{"compound": "Hf2S3Se", "space_group": "P3m1", "method": "PBE+D3(BJ)", "remark": "doubtful", "volume per atom [A^3/atom]": 22}
{"compound": "Zn2SSe", "space_group": "P3m1", "system": "+2.25% isotropic strain within the (0001) plane", "method": "DFT (PBEsol)", "volume per atom [A^3/atom]": 21}
{"compound": "Hf5S6Se4", "space_group": "Cm", "system": "-3% isotropic strain within the (001) plane", "method": "PBE+D3(BJ)", "volume per atom [A^3/atom]": 22}
{"compound": "SrAl6HfO12", "space_group": "C2", "system": "-0.75% isotropic strain within the (001) plane", "method": "SevenNet-l3i5+D3(BJ) (machine-learned potential)", "volume per atom [A^3/atom]": 12}
{"compound": "Cu2ZnSnSe4", "space_group": "I-42m", "system": "+1.2% isotropic strain within the (001) plane", "method": "DFT (r2SCAN)", "volume per atom [A^3/atom]": 23, "expt.": "unstrained Cu2ZnSnSe4 (I-42m): volume = 22.93 Å³/atom (diffraction)"}
{"compound": "CuPt-ordered GaAlAs2", "system": "ε_[1-100] = +1.5%, uniaxial", "method": "GFN1-xTB (tight binding)", "volume per atom [A^3/atom]": 23}
{"compound": "Li5V6O12", "space_group": "P-1", "method": "PBE+U", "volume per atom [A^3/atom]": 10}
{"compound": "PbCaFeTaO6", "space_group": "F-43m", "system": "at p = 12 GPa", "method": "PET-OMat-S (machine-learned potential)", "volume per atom [A^3/atom]": 11}
{"compound": "Bi2O2Se", "space_group": "I4/mmm", "system": "+1.5% uniaxial strain along [001]", "method": "DFT (PBE)", "volume per atom [A^3/atom]": 19, "expt.": "unstrained Bi2O2Se (I4/mmm): volume = 18.49 Å³/atom (diffraction)"}
{"compound": "Na2CoAlO4", "space_group": "C2/m", "system": "-2.4% uniaxial strain along [001]", "method": "DFT (PBEsol)", "volume per atom [A^3/atom]": 9}
{"compound": "CrTiCN", "space_group": "P4/mmm", "method": "PET-OMat-S (machine-learned potential)", "remark": "not the ground state", "volume per atom [A^3/atom]": 10}
{"compound": "gray As", "method": "SCAN", "volume per atom [A^3/atom]": 22, "expt.": "volume = 21.52 Å³/atom (299 K, diffraction)"}